RaPtBr6 in R-3m was studied in HSE06 hybrid DFT, where its calculated band gap equals 2.05 eV.
Ir6TaHf in Fm-3m was studied in sX-LDA, where its calculated band gap equals 0.00 eV.
The (100) surface of Sc4TiN4 in I4/m (10.4 Å film) was studied in r2SCAN meta-GGA, where its calculated band gap equals 0.00 eV.
Within HSE06 hybrid DFT, ZrTi3Ge2 in I4mm is found to have a calculated band gap of 0.00 eV.
Within HSE06 hybrid DFT, the (100) surface of PtIrTiMg in I-4m2 (slab thickness = 6.2 Å) is found to have a calculated band gap of 0.00 eV.
Within HSE06@PBE, cubic rubidium cadmium trifluoride in Pm-3m is found to have a calculated band gap of 5.09 eV.
Within HSE06 hybrid DFT, Ca2RuRhO6 in C2/m is found to have a calculated band gap of 0.00 eV.
The (100) surface of orthorhombic GaLuO3 (slab thickness = 8.3 Å) was studied in r2SCAN+D4, where its calculated band gap equals 3.01 eV.
Within DFT (PBEsol), the (110) surface of PdBi2 in Fm-3m (slab thickness = 14.3 Å) is found to have a calculated band gap of 0.00 eV. When bulk PdBi2 (C2/m) is measured, the band gap is 0 eV (a metal, no gap).
Within DFT (PBEsol), HfSiO4 in I41/amd is found to have a calculated band gap of 5.46 eV. When HfSiO4 (amorphous) is measured, the band gap is 6.0 eV.
The (110) surface of ZnIr3Fe2 in P4/mmm (slab thickness = 7.6 Å) was studied in HSE06 hybrid DFT, where its calculated band gap equals 0.00 eV.
Ge5Si in C2/m was studied in HSEsol, where its calculated band gap equals 0.85 eV.
Within r2SCAN meta-GGA, the (010) surface of RhAsS in Pca2_1 (slab thickness = 5.8 Å) is found to have a calculated band gap of 0.48 eV. Experiment gives bulk RhAsS (phase not stated) a band gap of 1.2 eV.
Within r2SCAN meta-GGA, the (11-20) surface of WNbSi2C4 in P3m1 (slab thickness = 7.8 Å) is found to have a calculated band gap of 0.00 eV.
Within HSE06 hybrid DFT, the (110) surface of ordered Ge0.4Si0.6 in C2/c (H-capped slab of thickness 14.0 Å) is found to have a calculated band gap of 1.56 eV.
Cu2BaSb2 in P4/nmm was studied in HSE06 hybrid DFT, where its calculated band gap equals 0.00 eV.